DFT results

Task: estimate the MS2 result for orthorhombic TaTi$_2$PdSi$_4$ [Pmmm].
Answer: volume 14.6 Å^3/atom

Task: estimate the DFT-PBEsol result for tetragonal Cu$_2$InAlTe$_4$ [I$\bar{4}$] (uniaxial strain ε = +1.2% along [110]).
Answer: m$_h$* (harmonic average over directions) 0.144 m_e, total energy per atom referenced to zero strain 0.743 meV/atom and uniaxial stress (tension positive) 0.751 GPa

Task: estimate the DFT (LDA) result for SnMoSe4 [P-3m1] (on the lattice of SnMoS4) (remark: doubtful).
Answer: DOS within ~0.2 eV of E$_F$ 0.231 states/eV per atom

Task: estimate the GFN1-xTB (tight binding) result for hexagonal TiMo$_3$S$_8$ [P$\bar{6}$m2] (remark: doubtful: it relaxed to a cell whose proportions differ from the given one's by over 8%).
Answer: volume 17.8 Å^3/atom

Task: estimate the EAM (force field) result for Cu [Fm-3m] (+1.6% uniaxial strain along [111]).
Answer: volume 11.9 Å^3/atom
In experiments on unstrained Cu (Fm-3m), the volume is 11.79 Å³/atom (293 K, diffraction).

Task: estimate the DFT-PBEsol result for monoclinic In$_2$Ga$_3$N$_5$ [C2].
Answer: volume 12.9 Å^3/atom

Task: estimate the PET-MAD-S 1.6 (machine-learned potential) result for tetragonal YSc$_2$InN$_4$ [I4/mmm] (uniaxial strain ε = +0.75% along [100]) (remark: without LO-TO splitting).
Answer: highest optical phonon frequency at Γ 536 cm-1

Task: estimate the MACE-MPA-0 (machine-learned potential) result for orthorhombic Cu$_3$NbSe$_2$S$_2$ [Cmm2].
Answer: volume 22.4 Å^3/atom

Q: What does PBE+D3(BJ) give for 3R-WS2 [R3m] (-1.5% biaxial strain in the (0001) plane)?
A: The calculated direct gap E$_g$,dir is 2.159 eV.
When unstrained WS2 (3R, R3m) is measured, the smallest direct gap is 2.06 eV (77 K, A exciton transition energy, exciton binding not added).

Task: estimate the DFT-PBEsol result for tetragonal ZrO$_2$ (zirconium oxide) [P4$_2$/nmc] (uniaxial strain ε = +2.4% along [001]).
Answer: unit cell dimension a 3.578 Å, c-axis length 5.300 Å, calculated density 6.031 g cm⁻³, average nearest-neighbour interatomic distance 2.067 Å, minimum first-shell distance around Zr 2.067 Å and longest Zr–X distance (X = first-shell neighbor) 2.067 Å
When unstrained ZrO2 (P42/nmc) is measured, a = 3.599, c = 5.159 Å (powder X-ray diffraction). When unstrained ZrO2 (tetragonal, P42/nmc) is measured, the density is 6.1 g/cm³ (high-temperature form).

Task: estimate the HSE06@PBE result for trigonal SnSi$_7$C$_8$ [P3m1].
Answer: calculated direct gap E$_g$,dir 3.283 eV

Q: What does revTPSS give for monoclinic ZrCl$_4$ (zirconium(IV) chloride) [P2/c] (+1.5% (010) biaxial strain, out-of-plane dimension fixed)?
A: The calculated direct gap E$_g$,dir is 3.785 eV.

Task: estimate the DFT-PBEsol result for CsAs4F13 [I-4].
Answer: formation energy -2.26 eV/atom

Q: What does DFT (LDA) give for tetragonal RuWO$_5$ [I4mm] (with the lattice vectors of SnWO$_5$)?
A: The net magnetic moment μ is 0.43 μB/atom.

Q: What does DFT-PBE give for hexagonal Cu$_3$Sn [P6$_3$/mmc]?
A: The calculated density is 8.762 g cm⁻³, the average nearest-neighbour interatomic distance is 2.650 Å, the unit cell dimension a is 5.611 Å, the c-axis length is 4.300 Å and the average distance from the Cu site to its 12 nearest neighbors is 2.739 Å.
Measurements on Cu3Sn (phase not stated) find a density of 8.9 g/cm³ (298 K).

Q: What does DFT-PBE give for orthorhombic Na$_2$SeO$_4$ (disodium selenate) [Fddd] (under uniaxial strain of +2.4% in the [001] direction, other dimensions fixed)?
A: The calculated energy band gap is 3.36 eV.

Q: What does DFT (LDA) give for orthorhombic PdPtSTe [Pmm2]?
A: The Fermi velocity averaged over the Fermi surface is 3.136 10⁵ m/s.

Q: What does PBE0@PBE give for tetragonal ZnSnO$_2$ [P4mm]?
A: The calculated energy band gap is 2.90 eV.

Q: What does DFT-PBEsol give for monoclinic MoCrSi$_2$ [P2$_1$] (-2.4% (001) biaxial strain, out-of-plane dimension fixed)?
A: The calculated energy band gap is 0.00 eV.

Q: What does DFT-PBEsol give for monoclinic Ta$_2$Nb$_3$As$_5$ [C2/m]?
A: The volume is 18.3 Å^3/atom.

Q: What does AM05 give for trigonal Li$_2$MnN$_2$ [P$\bar{3}$m1]?
A: The calculated energy band gap is 0.20 eV.

Task: estimate the DFT-PBEsol result for Hf9Zr [P-6m2].
Answer: formation energy 0.00 eV/atom

Task: estimate the PET-OMat-S (machine-learned potential) result for VPt2Si3 [Pmc21].
Answer: formation energy -0.59 eV/atom

Task: estimate the DFT-PBEsol result for GaSc3N4 [C2/m].
Answer: m$_h$* (harmonic average over directions) 0.455 m_e

Q: What does DFT-PBE give for Th3P4-type trihafnium tetranitride ((111) in-plane biaxial strain of +1%) (remark: doubtful)?
A: The total energy per atom referenced to zero strain is 2.490 meV/atom.

Q: What does DFT (r2SCAN) give for hexagonal CoTe (cobalt monotelluride) [P6$_3$/mmc]?
A: The volume is 17.2 Å^3/atom.

Task: estimate the PET-OMAD-S (machine-learned potential) result for orthorhombic AuAg$_2$In$_2$ [Aea2].
Answer: formation energy 0.03 eV/atom

Q: What does DFT-PBE give for an ultrathin sheet of Ti$_4$SeS$_7$ (uniaxial ε = -0.75% along the shortest lattice translation)?
A: The work function is 5.61 eV.

Task: estimate the DFT-PBEsol result for FePtCdPb [P4mm].
Answer: DOS within ~0.2 eV of E$_F$ 1.020 states/eV per atom, Fermi velocity averaged over the Fermi surface 2.618 10⁵ m/s, spin polarisation in the vicinity of the Fermi level -69.00 % and maximum local spin moment 2.676 Bohr magnetons

Task: estimate the CHGNet 0.3.0 (machine-learned potential) result for rhombohedral InGa$_3$O$_6$ [R3] ((0001) in-plane biaxial strain of +1.5%).
Answer: total energy per atom referenced to zero strain 4.835 meV/atom and mean in-plane normal stress in the tension-positive convention 4.628 GPa

Q: What does DFT-PBEsol give for Pb2Ge [Fm-3m]?
A: The bulk modulus K is 47 GPa.

Task: estimate the r²SCAN+D3(BJ) result for tetragonal Al$_2$AsSb [P$\bar{4}$m2].
Answer: m$_e$* 0.19 m_e